First-principles data

HSE06 predicts that As₂H₃K₃Na₃Sb (space group R3) has a calculated E_gap of 1.4 eV.
HSE06 gives Zn4SnGe3N8 (space group P1) a calculated E_gap of 2.7 eV.
MS0 gives BGa₂P₃ (space group Cmc2₁) (-1.5% axial strain in the [010] direction) a calculated E_gap of 1.6 eV.
PBEsol gives MgTi₂ (space group Cmcm) a calculated E_gap of 0.0 eV.
When LiNaS2Zn (alloy, P-3m1) is measured, the band gap is 3.41 eV (UV-Vis transmission). HSE06 predicts that LiNaS₂Zn (space group P3m1) has a calculated E_gap of 3.1 eV.
ωB97X gives AgLi₂PSe₄ (space group I4̄2m) a calculated E_gap of 6.8 eV.
r²SCAN+rVV10 gives Al₃Fe₅ (space group Im3̄m) a calculated E_gap of 0.0 eV.
HSE06 predicts that AlH₅K₂ (space group P4/mmm) has a calculated E_gap of 3.3 eV.
r²SCAN gives Br₂CdClRb (space group P2₁/m) (-0.75% equibiaxial strain in (001)) a calculated E_gap of 3.6 eV.
HISS predicts that AgBaZn₂ (space group R3m) has a calculated E_gap of 0.0 eV.
Experimentally, AgGeInSe4 (tetragonal) has a band gap of 1.58 eV. HSE06 predicts that AgGeInSe₄ (space group I4̄) has a calculated E_gap of 1.9 eV.
HSE12s gives C₃GeNb₃Sn (space group Pmm2) a calculated E_gap of 0.0 eV.
evGW0@r²SCAN gives CMgO₃ (space group P321) (-1% axial strain in the [0001] direction) a calculated E_gap of 9.0 eV.
HSE06+D3(BJ) predicts that BiSb₃SeTe₅ (space group Pm) has a calculated E_gap of 0.2 eV.
HISS+SOC predicts that Al₂SiTi (space group I4/mmm) (in the ZrAl₂Si lattice) has a calculated E_gap of 0.0 eV.
QSGW predicts that Ni₃Si₃Ti₂Zr (space group P3m1) (+1.5% equibiaxial strain in (0001)) has a calculated E_gap of 0.9 eV.